[G0W0+BSE] CaIn2S4 (space group I422): refractive index at 589 nm with excitons = 2.514
[SG4] PdNb2Se6 (space group C2/m), -1.5% (100) biaxial strain, out-of-plane dimension fixed: density of states within about 0.2 eV of the Fermi level = 0.232 states/eV per atom
[DFT-PBEsol] Ag5Cu3 (space group Amm2): volume = 15 Å³ per atom
[revTPSS] NbFe2 (space group Fd-3m) (remark: doubtful: it includes the strain energy of another functional's geometry): energy of formation = -0.1 eV per atom [experiment: NbFe2 (P63/mmc): formation enthalpy -11.1 kcal/mol (298 K)]
[DFT-r2SCAN] ordered Ga0.25Al0.75N (space group Imm2): calculated band gap = 3.2 eV [experiment: Ga0.25Al0.75N (alloy, wurtzite, P63mc): band gap 5.25 eV (film, 300 K, deep-UV photoluminescence)]
[DFT (LDA)] C5H10N2O5 (space group C2/c), under 1 GPa: calculated smallest direct gap = 4.508 eV
[DFT-PBEsol] CaMgPd2Si2 (space group P-3m1): density of states within about 0.2 eV of the Fermi level = 0.422 states/eV per atom
[LAK] β-Cr2N, under 16 GPa: density of states within about 0.2 eV of the Fermi level = 0.971 states/eV per atom
[rev-vdW-DF2] TaF5 (space group P4/n), on the lattice of VF5 (remark: doubtful): hole mass (harmonic mean over directions) = 7.899 m_e
[SCAN] KGaSiS4 (space group I-4): mean electron mass = 1.59 electron masses
[PET-MAD-S 1.6 (machine-learned potential)] Rb2I3BrF2 (space group I4mm): energy of formation = -1.6 eV per atom
[DFT-r2SCAN] Ba2In2O5 (space group C2/m): mean distance from the In site to its 5 nearest neighbours = 2.148 Å
[DFT-PBEsol] Sr2OPo (space group P4/nmm): bulk modulus = 44 GPa
[PET-OMat-S (machine-learned potential)] ordered BaMg2Zn0.5Cd0.5Ni (space group P4mm): volume = 25 Å³ per atom
[DFT-r2SCAN] Ca2Ni6SnC (space group R-3m), -2.4% biaxial strain in the (0001) plane: volume = 15 Å³ per atom
[DFT-r2SCAN] La3YAu4Sn4 (space group C2/m): mean distance from the Sn site to its 3 nearest neighbours = 2.726 Å
[vdW-DF3-opt1] Sc2AuTl (space group P4/mmm): calculated band gap = 0.0 eV
[SevenNet-0 (machine-learned potential)] Ca4PbO5 (space group I4): volume = 15 Å³ per atom
[LAK] RhSbTe (space group Pmn2_1): volume = 25 Å³ per atom
[DFT-r2SCAN] CoPt2Zn (space group P4mm), lattice fixed to that of CoNi2Zn: calculated band gap = 0.0 eV
[rVV10] C16H28N2S2Zn (space group C2): lowest optical phonon at the zone centre (negative if imaginary) = 14.67 cm⁻¹
[DFT-r2SCAN] CoSnF6 (space group R-3): energy of formation = -2.6 eV per atom
[SG4] Ta8NbV5 (space group Pm), uniaxial [100] strain of -3%: density of states within about 0.4 eV of the Fermi level = 1.450 states/eV per atom
[r2SCAN+D3(BJ)] GeF4 (space group C2/c), +2% isotropic strain within the (010) plane: calculated smallest direct gap = 6.647 eV
[PET-OMat-S (machine-learned potential)] Rb2PtBrCl2I (space group Amm2): bulk modulus = 9 GPa
[DFT-HSE06] Nb2PdSe4 (space group C2/m), lattice fixed to that of Nb2PdTe4: calculated band gap = 0.0 eV
[optB88-vdW] MoAlO2 (space group R-3m), under 16 GPa: density of states within about 0.2 eV of the Fermi level = 0.240 states/eV per atom, mean Fermi velocity = 6.832 10⁵ m/s
[DFT-r2SCAN] Hg7Se6Te (space group R3m): energy of formation = -0.2 eV per atom
[DFT-r2SCAN] c-In2O3: volume = 13 Å³ per atom [experiment: volume 12.94 Å³/atom (diffraction)]
[DFT-PBEsol] Ti6N6TeS2 (space group P-31m): density of states within about 0.4 eV of the Fermi level = 0.177 states/eV per atom, shear modulus (Hill average) = 68.64 GPa, Young's modulus (Hill average) = 180.6 GPa, elastic constant C11 = 266.5 GPa, elastic constant C12 = 155.7 GPa, elastic constant C13 = 97.87 GPa
[DFT-HSE06] Mo3Te4 (space group R-3), -0.8% biaxial strain in the (11-20) plane: energy relative to the unstrained cell = 0.297 meV/atom, mean in-plane stress, positive in tension = -0.354 GPa
[DFT-r2SCAN] InNi5 (space group P-62m) (remark: doubtful: it includes the strain energy of another functional's geometry): energy of formation = 0.0 eV per atom